Simulation summary

| Crystal | Symmetry | System | Method | Remark | Result | experimental value |
|---|---|---|---|---|---|---|
| ordered MoS$_{1.25}$Se$_{0.75}$ | Pm | - | PBE+D3(BJ) | - | theoretical largest gap near E$_{F}$ 0.620 eV; theoretical occupied-unoccupied gap 0.620 eV | - |
| gallium monoarsenide | Cmc2$_{1}$ | +1% biaxial strain in the (10$\bar{1}$0) plane | r²SCAN | - | theoretical largest gap near E$_{F}$ 0.804 eV; theoretical occupied-unoccupied gap 0.804 eV | unstrained GaAs (phase not stated): band gap 1.43 eV (E0 gap) |
| InGaAl2N4 | Pm | - | GGA-PBE | - | theoretical largest gap near E$_{F}$ 1.862 eV; theoretical occupied-unoccupied gap 1.862 eV | - |
| B$_{3}$P$_{2}$N | Cmc2$_{1}$ | S substitutional on N, site fraction 1/8 | r²SCAN | - | theoretical largest gap near E$_{F}$ 1.682 eV; theoretical occupied-unoccupied gap 0.000 eV | - |
| SnSi$_{2}$ | Cm | C substitutional on Sn (site 1 of 4), x_C = 12.5% | PBE0 | - | theoretical largest gap near E$_{F}$ 0.595 eV; theoretical occupied-unoccupied gap 0.595 eV | - |
| ordered GaP$_{0.4}$As$_{0.2}$Sb$_{0.4}$ | Cm | neutral As-on-Sb antisite (site 1 of 2), periodic cell with 30 atoms | PBE+D3 | - | theoretical largest gap near E$_{F}$ 0.413 eV; theoretical occupied-unoccupied gap 0.413 eV | - |
| K$_{2}$PtC$_{2}$ | P$\bar{3}$m1 | P substitutional on C, site fraction 1/12 | rVV10 | - | theoretical largest gap near E$_{F}$ 0.568 eV; theoretical occupied-unoccupied gap 0.000 eV | - |
| Li$_{2}$NbSbO$_{6}$ | R3 | - | HSE06@PBE | - | theoretical largest gap near E$_{F}$ 4.462 eV; theoretical occupied-unoccupied gap 4.462 eV | - |
| W3MoS4Se4 | Pmm2 | Te substituting for Se (site 1 of 2), 1 in 8 | HSE06@PBE | - | theoretical largest gap near E$_{F}$ 1.158 eV; theoretical occupied-unoccupied gap 1.158 eV | - |
| ordered In$_{0.25}$Al$_{0.75}$N | Pm | Sc substitutional on In, site fraction 1/4 | GGA-PBE | - | theoretical largest gap near E$_{F}$ 2.599 eV; theoretical occupied-unoccupied gap 2.599 eV | - |
| ordered BeSe$_{0.75}$S$_{0.25}$ | P$\bar{4}$3m | - | GGA-PBE | - | theoretical largest gap near E$_{F}$ 2.595 eV; theoretical occupied-unoccupied gap 2.595 eV | - |
| WMoS3Se | P3m1 | neutral W-on-S antisite (site 2 of 3), 24-atom cell | optB88-vdW | - | theoretical largest gap near E$_{F}$ 0.395 eV; theoretical occupied-unoccupied gap 0.000 eV | - |
| zinc blende gallium monophosphide | F$\bar{4}$3m | neutral Ga self-interstitial, periodic cell with 32 atoms | PBE+D3(BJ) | - | theoretical largest gap near E$_{F}$ 0.765 eV; theoretical occupied-unoccupied gap 0.000 eV | GaP (F-43m): band gap 2.24 eV (p-type) |
| B4N3P | Cm | O substituting for N (site 2 of 3), 1 in 12 | HSE06@PBE | - | theoretical largest gap near E$_{F}$ 1.146 eV; theoretical occupied-unoccupied gap 1.146 eV; net μ$_{spin}$ per cell 1 μ_B; highest spin magnetic moment among all atomic sites 0.136 μ_B | - |
| sulvanite Cu3NbS4 | P-43m | - | GGA-PBE | - | theoretical largest gap near E$_{F}$ 1.719 eV; theoretical occupied-unoccupied gap 1.719 eV | - |
| InAl2As3 | P3m1 | - | PBE0 | - | theoretical largest gap near E$_{F}$ 2.473 eV; theoretical occupied-unoccupied gap 2.473 eV | - |
| ordered ZrGe$_{0.5}$Si$_{0.5}$O$_{4}$ | I$\bar{4}$ | - | HSE06@PBE | - | theoretical largest gap near E$_{F}$ 6.051 eV; theoretical occupied-unoccupied gap 6.051 eV | - |
| Ga4SeS3 | Imm2 | neutral S-on-Se antisite, 32-atom cell | PBE+D3(BJ) | - | theoretical largest gap near E$_{F}$ 1.365 eV; theoretical occupied-unoccupied gap 1.365 eV | - |
| γ-indium(II) selenide | R3m | neutral missing Se atom (site 2 of 2), periodic cell with 28 atoms | HSE | - | theoretical largest gap near E$_{F}$ 1.146 eV; theoretical occupied-unoccupied gap 1.146 eV | undoped InSe (γ, R3m): band gap 1.26 eV (single crystal, 300 K, direct) |
| ordered MnTe$_{0.5}$Se$_{0.5}$ | R$\bar{3}$m | neutral missing Se atom, periodic cell with 28 atoms | GGA-PBE | - | theoretical largest gap near E$_{F}$ 0.344 eV; theoretical occupied-unoccupied gap 0.000 eV | MnTe0.5Se0.5 (alloy, P63mc): band gap 2.7 eV (film, UV-visible optical transmission) |
| Ga$_{5}$AlP$_{4}$As$_{2}$ | P3m1 | Zn substitutional on Ga (site 2 of 5), x_Zn = 20% | r²SCAN | - | theoretical largest gap near E$_{F}$ 1.076 eV; theoretical occupied-unoccupied gap 0.000 eV | - |
| ordered AlP$_{0.25}$As$_{0.5}$Sb$_{0.25}$ | P$\bar{4}$2m | - | B3LYP | - | theoretical largest gap near E$_{F}$ 1.955 eV; theoretical occupied-unoccupied gap 1.955 eV | - |
| cadmium aluminum selenide | I4$_{1}$/amd | - | HSE06@PBE | - | theoretical largest gap near E$_{F}$ 2.384 eV; theoretical occupied-unoccupied gap 2.384 eV | CdAl2Se4 (I-4): optical gap 2.95 eV (assuming a direct transition, at room temperature, by optical transmittance and reflectance, on a single crystal) |
| α-tungstia | P4/ncc | neutral missing O atom (next to 2 W), periodic cell with 32 atoms | B3LYP | doubtful | theoretical largest gap near E$_{F}$ 1.650 eV; net μ$_{spin}$ per cell 0.000 μ_B | undoped WO3 (phase not stated): band gap 2.8 eV (orthorhombic) |
| ordered In$_{0.5}$Al$_{0.5}$N | I$\bar{4}$2d | - | PBE+D3(BJ) | - | theoretical largest gap near E$_{F}$ 1.499 eV; theoretical occupied-unoccupied gap 1.499 eV | In0.5Al0.5N (alloy, wurtzite, P63mc): optical gap 2.56 eV (film, sputtered on sapphire, degenerate n-type 10^20-10^21 cm-3, Burstein-Moss shifted) |
| NaTlSb2Te4 | P-1 | neutral Sb vacancy, 32-atom cell | GGA-PBE | - | theoretical largest gap near E$_{F}$ 0.620 eV; theoretical occupied-unoccupied gap 0.000 eV | - |
| lithium zinc phosphide | F$\bar{4}$3m | - | PBE+D3 | - | theoretical largest gap near E$_{F}$ 1.274 eV; theoretical occupied-unoccupied gap 1.274 eV | band gap 2.04 eV (optical measurement at room temperature) |
| lithium chloride | Immm | +1.5% biaxial strain in the (110) plane | r2SCAN+rVV10 | - | theoretical largest gap near E$_{F}$ 7.183 eV; theoretical occupied-unoccupied gap 7.183 eV | unstrained LiCl (rock salt, Fm-3m): band gap 9.4 eV (mostly low-temperature values) |
| ordered Ga$_{0.8}$Al$_{0.2}$P | Imm2 | neutral missing P atom (next to 2 Al and 2 Ga), periodic cell with 30 atoms | RPBE | doubtful: the moment doesn't fit the electron count, so bands are partly filled on this k-mesh | theoretical largest gap near E$_{F}$ 0.731 eV; theoretical occupied-unoccupied gap 0.000 eV | - |
| ordered ZnS$_{0.75}$Se$_{0.25}$ | Pm | - | RPBE | - | theoretical largest gap near E$_{F}$ 1.829 eV; theoretical occupied-unoccupied gap 1.829 eV | - |
| Na$_{5}$H$_{7}$Se$_{4}$O$_{18}$ | P$\bar{1}$ | S substitutional on O (site 9 of 9), site fraction 1/18 | HSE | - | theoretical largest gap near E$_{F}$ 4.418 eV; theoretical occupied-unoccupied gap 4.418 eV | - |
| LiOH | P4/nmm | neutral H interstitial, 48-atom cell | r2SCAN+D3(BJ) | - | theoretical largest gap near E$_{F}$ 4.486 eV; theoretical occupied-unoccupied gap 0.000 eV | - |